Calculated properties

DFT (PBEsol) run on InCrF4 (P-43m) finished: V/N = 20.3 Å3/atom
DFT (PBEsol) run on NiCuAl₂ intermetallic (P4/mmm, tetragonal), +3.6% biaxial strain in the (001) plane finished: V/N = 12.5 Å3/atom
r2SCAN+D3(BJ) run on niobium(V) chloride (I4/m, tetragonal) finished: V/N = 26.2 Å3/atom; vs expt.: NbCl5 (C2/m): volume 26.88 Å³/atom (diffraction)
DFT (PBEsol) run on Ti₃VSi₄ (titanium vanadium silicide) (Pm, monoclinic), at 10 GPa finished: V/N = 13.3 Å3/atom
DFT (PBE) run on Be₃AlPBi₂ (P6̄m2, hexagonal) finished: V/N = 20.1 Å3/atom
PET-OMat-S (machine-learned potential) run on La2CoSnO6 (Fm-3m), at 10 GPa finished: V/N = 12.1 Å3/atom
PBE+D3(BJ) run on Pt₃SSe₅ (P3m1, trigonal) finished: V/N = 19.3 Å3/atom
BLYP+D3 run on cesium trichlorocuprate(II) (C222₁, orthorhombic), -0.5% biaxial strain in the (001) plane finished: V/N = 28.8 Å3/atom; vs expt.: unstrained CsCuCl3 (P6122): volume 26.94 Å³/atom (diffraction)
PET-OMat-S (machine-learned potential) run on Ge3N4 (P31c), -2% biaxial strain in the (0001) plane finished: V/N = 12.4 Å3/atom
MACE-MPA-0 (machine-learned potential) run on C15 V₂Ta (Fd3̄m, cubic), +2% uniaxial strain along [001] finished: V/N = 15.3 Å3/atom; vs expt.: unstrained V2Ta (Fd-3m): volume 15.29 Å³/atom (diffraction)
Tersoff (force field) run on zinc(II) oxide, +2.4% uniaxial strain along [0001] finished: V/N = 11.9 Å3/atom; vs expt.: unstrained ZnO (P63mc): volume 11.80 Å³/atom (diffraction)
r2SCAN meta-GGA run on VRh₂Sn intermetallic (I4/mmm, tetragonal), -0.5% biaxial strain in the (001) plane finished: V/N = 15.2 Å3/atom; vs expt.: unstrained VRh2Sn (I4/mmm): volume 15.04 Å³/atom (diffraction)
DFT (PBEsol) run on ZrAg intermetallic (Pm3̄m, cubic) finished: V/N = 19.5 Å3/atom; vs expt.: ZrAg (P4/nmm): volume 19.85 Å³/atom (diffraction)
DFT (PBE) run on Ag₂CoBi intermetallic (Fm3̄m, cubic) finished: V/N = 19.4 Å3/atom
rVV10 run on L12 Ru₃Nb (Pm3̄m, cubic) finished: V/N = 15.1 Å3/atom
DFT (PBEsol) run on cobalt sulfoantimonide (P2₁3, cubic), -2.4% biaxial strain in the (001) plane finished: V/N = 15.3 Å3/atom; vs expt.: unstrained CoSbS (Pmn21): volume 17.15 Å³/atom (diffraction)
DFT (PBE) run on CaPbTi2O6 (P4/mmm), at 4 GPa finished: V/N = 11.8 Å3/atom
DFT (PBEsol) run on ZrPt₇Si₈ (zirconium platinum silicide) (Pm, monoclinic) finished: V/N = 15.4 Å3/atom
PBE+D3(BJ) run on Nb3MoS8 (R3m) finished: V/N = 18.0 Å3/atom
DFT-LDA run on WZrMoHfO₈ (P2, monoclinic) (remark: doubtful) finished: V/N = 13.0 Å3/atom
PET-OMat-S (machine-learned potential) run on V6GeSi (Pm-3), -1% uniaxial strain along [001] finished: V/N = 13.2 Å3/atom
PET-OMat-S (machine-learned potential) run on MgGa₂PbO₆ (magnesium gallium lead oxide) (R3̄, rhombohedral), at 3 GPa finished: V/N = 12.0 Å3/atom
DFT (PBE) run on Ba2TiPbO6 (Amm2) finished: V/N = 15.1 Å3/atom
DFT-LDA run on double perovskite caesium silver indium bromide (Fm3̄m, cubic) finished: V/N = 30.9 Å3/atom
PET-OMat-S (machine-learned potential) run on FeCo₃S₈ (iron cobalt sulfide) (R3̄, rhombohedral), +1% biaxial strain in the (0001) plane finished: V/N = 13.9 Å3/atom
PBE+rVV10L run on delta′-niobium mononitride (P6₃/mmc, hexagonal) finished: V/N = 10.9 Å3/atom; vs expt.: volume 10.55 Å³/atom (diffraction)
DFT (PBE) run on La3Re2O10 (C2/m), -1.5% biaxial strain in the (001) plane finished: V/N = 13.5 Å3/atom; vs expt.: unstrained La3Re2O10 (C2/m): volume 13.31 Å³/atom (diffraction)
DFT-LDA run on CuSbF₄ (Cmmm, orthorhombic) finished: V/N = 14.2 Å3/atom
PBE+D3(BJ) run on AgAsS2 (R-3m) finished: V/N = 18.5 Å3/atom; vs expt.: AgAsS2 (R-3): volume 21.44 Å³/atom (diffraction)
MACE-MPA-0 (machine-learned potential) run on HfWO5 (Amm2) finished: V/N = 14.7 Å3/atom
rigid-ion Morse (force field) run on SrZrO3 (Pnma), -3% uniaxial strain along [010] finished: V/N = 13.8 Å3/atom; vs expt.: unstrained SrZrO3 (Pnma): volume 13.79 Å³/atom (diffraction)
SevenNet-0 (machine-learned potential) run on bct elemental tin (I4/mmm, tetragonal) (remark: doubtful: it relaxed to a cell whose proportions differ from the given one's by over 8%) finished: V/N = 28.0 Å3/atom; vs expt.: volume 29.51 Å³/atom (diffraction)